Crystal & Symmetry & Functional & Result & experiment \\
\hline
brucite MDH & P-3m1 & AM05 & a-axis length 3.165 Å; unit-cell parameter c 4.679 Å & a = 3.147, c = 4.769 Å (brucite, 299 K, X-ray diffraction) \\
tellurium(IV) chloride & C2/c & HSE06+D3 & calculated band-gap energy 3.88 eV & - \\
FeGeO6H6 & P1 & r²SCANh & calculated band-gap energy 2.65 eV & - \\
Tl2TeBr6 & P4/mnc & PBEsol & V/N 32.0 Å³ per atom & volume = 33.10 Å³/atom (diffraction) \\